HSE06+D3 gives monoclinic Zn$_2$P$_2$Se$_6$ (space group C2/m) a volume per atom of 22 Å3/atom.
HSE predicts that Ca$_3$Zn$_3$Te$_2$O$_{12}$ garnet has a volume per atom of 12 Å3/atom. In the lab, it shows a volume of 12.60 Å³/atom (diffraction).
r²SCAN predicts that Ag8Al8OS15 (space group C2) has a volume per atom of 21 Å3/atom.
r²SCAN gives V2MoOs (space group Fm-3m) a volume per atom of 14 Å3/atom.
r²SCAN+rVV10 gives orthorhombic Sc$_6$SbSe$_4$ (space group Cmcm) a volume per atom of 21 Å3/atom.
r²SCAN gives B2 HfCo (space group Pm$\bar{3}$m) a volume per atom of 16 Å3/atom. Experiment gives it a volume of 15.84 Å³/atom (diffraction).
r²SCAN predicts that monoclinic TaBeGa (space group C2/m) has a volume per atom of 13 Å3/atom.
HSE gives monoclinic Nb$_2$O$_2$(Se$_2$O$_5$)(SeO$_3$)$_2$ (space group Pc) a volume per atom of 15 Å3/atom.